In₂CF₂ [R-3m, #166] was studied in r²SCAN+D3(BJ), where its V/N equals 14.1 Å³ per atom.
ScNi₄Cu [F-43m, #216] was studied in DFT (LDA), where its DOS near EF (about ±0.2 eV) equals 1.032 states/eV per atom.
Within AM05+SOC, Co₄CuAl₃ [Pmmm, #47] (under 1.5 GPa pressure) is found to have a theoretical band gap Eg of 0.00 eV.
Within DFT (r2SCAN), W₂Co₃Al [P4/mmm, #123] is found to have a formation enthalpy of -0.07 eV atom⁻¹.
URhIn [P-62m, #189] was studied in PET-OMat-S (machine-learned potential) (remark: doubtful: it relaxed to a cell whose proportions differ from the given one's by over 8%), where its V/N equals 21.2 Å³ per atom.
CuCNSe [P6₃mc, #186] was studied in DFT-PBEsol, where its theoretical minimum direct band gap equals 1.822 eV.
Within HISS, Sb₂CrO₂S₃ [I4/mmm, #139] (ferromagnetic (110) sheets with alternating magnetization) (remark: doubtful: it includes the strain energy of another functional's geometry) is found to have a ΔE vs. ferromagnetic start of 88.47 meV per Cr atom.
Co₅Te₈ [C2/m, #12] was studied in PET-OMat-S (machine-learned potential), where its V/N equals 21.2 Å³ per atom.
Within DFT-PBEsol, UPd2Al3 [P6/mmm] (remark: not the ground state) is found to have a shear sound speed (polycrystalline) of 2.865 km/s and a Debye temperature ΘD from the average sound velocity of 368.9 K.
ordered Mg₆AgAl₀.₅Ga₀.₅ [Cmmm, #65] (biaxial ε∥ = -1%, (001) plane) was studied in mBEEF, where its theoretical band gap Eg equals 0.00 eV.
Ta₄Ge₃P [R-3m, #166] was studied in hybrid DFT (HSE06), where its formation enthalpy equals -0.14 eV atom⁻¹.
Within hybrid DFT (HSE06), YTaN₂O [Fmmm, #69] (at the lattice parameters of LaTaN₂O) is found to have a theoretical minimum direct band gap of 2.009 eV and a hole eff. mass (directional harmonic avg.) of 0.402 mₑ. Experimentally, unstrained YTaN2O (alloy, Pnma) has a band gap of 2.1 eV (diffuse reflectance).
Within AM05+SOC, CoPt₂Zn [P4mm, #99] is found to have a DOS near EF (about ±0.2 eV) of 0.782 states/eV per atom, a maximum local spin moment of 1.538 μ_B and a largest magnitude of the atomic orbital moment μL of 0.068 μ_B.
CsAuBr₂ [P4/nmm, #129] was studied in HSE12s, where its electron band mass equals 0.25 mₑ.
SrNiGe₂ [Cmcm, #63] was studied in DFT (r2SCAN), where its theoretical band gap Eg equals 0.00 eV.
Within hybrid DFT (HSE06), YCo₂Ge₂ [I4/mmm, #139] is found to have a V/N of 15.4 Å³ per atom.